DFT results

tetragonal Ti3BC2 (I4/mmm), at 16 GPa by DFT-PBEsol => DOS within ~0.2 eV of EF 0.266 states/eV per atom
alpha-hafnium metal by DFT-r2SCAN => mean atomic volume 22 Å3/atom; vs measured: volume = 22.35 Å³/atom (diffraction)
cubic nickel (Fm-3m), spins ferromagnetic by DFT-PBEsol => cell parameter a 3.460 Å, crystallographic density Dx 9.415 g/cm3, mean NN distance 2.446 Å; vs measured: Ni (Fm-3m): a = 3.52 Å, density = 8.9 g/cm³ (fibre)
hexagonal Ti3P2S3 (P-62m), -1% biaxial strain in the (0001) plane by DFT-r2SCAN => calculated bandgap 0.0 eV
monoclinic Ge2SiN4 (P21/m), +1.5% biaxial strain in the (001) plane by DFT-PBEsol => calculated minimum direct band gap 2.792 eV
tetragonal yttrium oxide chloride by DFT-PBE => mean atomic volume 17 Å3/atom; vs measured: volume = 16.75 Å³/atom (diffraction)
orthorhombic BPTe4 (I222) by PBEsol+D3 (remark: doubtful: it includes the strain energy of another functional's geometry) => heat of formation 0.3 eV per atom
B1 sodium fluoride by optB88-vdW => Hill-averaged shear modulus GH 34.05 GPa, polycrystalline Young's modulus (Hill) 83.03 GPa, elastic stiffness c11 112.0 GPa, elastic stiffness c12 17.96 GPa, elastic stiffness c44 27.38 GPa; vs measured: shear modulus = 31.2 GPa (isotropic average of measured elastic constants), Young's modulus = 77 GPa (cubic, polycrystal, 293 K), C11 = 97 GPa (NaCl type, single crystal, 300 K), C12 = 23.8 GPa (NaCl type, single crystal, 300 K, adiabatic), C44 = 28 GPa (villiaumite, single crystal, 298 K)
NaNbO3 (Pm-3m) by mBJ (remark: doubtful) => reciprocal of the direction-averaged inverse hole effective mass 1.892 mₑ
trigonal Mg2CdZnO4 (P3m1), at 1.5 GPa by PBE+U (remark: doubtful) => static dielectric constant κ 8
triclinic BiPF10 (P-1) by PBE+D3(BJ) => me* 1.78 mₑ
PbSnNb2O6 (P4/mmm) by MACE-MPA-0 (machine-learned potential) => heat of formation -2.0 eV per atom